We ran BEEF-vdW on orthorhombic Bi₂S₃ and found that its E_form is -0.4 eV per atom. When Bi2S3 (Pnma) is measured, the formation enthalpy is -143.2 kJ/mol.

We ran optB88-vdW on Cu3Au-type HfRh₃ and found that its E_form is -0.8 eV per atom.

When cubic Cs₂SnBr₆ is calculated with DFT-r2SCAN, the E_form is -1.4 eV per atom.

When L12 FeNi₃ [#221] is calculated with revPBE, the E_form is -0.1 eV per atom.

When Ti₃GeC₂ MAX phase is calculated with DFT-r2SCAN, the E_form is -1.0 eV per atom.

We ran r²SCAN+U on corundum-type Cr₂O₃ and found that its E_form is -2.4 eV per atom. Experimentally, Cr2O3 (R-3c) has a formation enthalpy of -2.363 eV/atom.

When GdNi [#63] is calculated with r²SCANh, the E_form is -0.3 eV per atom. Experimentally, it has a formation enthalpy of -60 kJ/mol (298 K, high temperature calorimetry).

When Ba3Ta2Se9 [P21/c] is calculated with revPBE+D3, the E_form is -1.3 eV per atom.

We ran MS2 on half-Heusler ZrNiSn [#216] and found that its E_form is -0.7 eV per atom.

When L12 PdCu₃ [#221] is calculated with HSE06+D3, the E_form is -0.1 eV per atom.

We ran DFT-PBEsol on pyrochlore La₂Zr₂O₇ and found that its E_form is -3.6 eV per atom. Measurements on it find a formation enthalpy of -4102 kJ/mol (powder, 298 K, high-temperature oxide melt drop solution calorimetry).

When α-InCl [#198] is calculated with DFT-PBE, the E_form is -0.9 eV per atom. Measurements on InCl (P213) find a formation enthalpy of -186 kJ/mol (cubic).

We ran revPBE on Cd₁₂Ge₁₇B₈O₅₈ [#81] and found that its E_form is -1.5 eV per atom.

We ran PBE+D3 on RbSc(SeO₃)₂ [#186] and found that its E_form is -1.8 eV per atom.

When SbSBr [#62] is calculated with LAK, the E_form is -0.5 eV per atom.

We ran DFT-r2SCAN on AlB2-type UB₂ and found that its E_form is -0.6 eV per atom. In experiments on it, the formation enthalpy is -39.3 kcal/mol (298 K).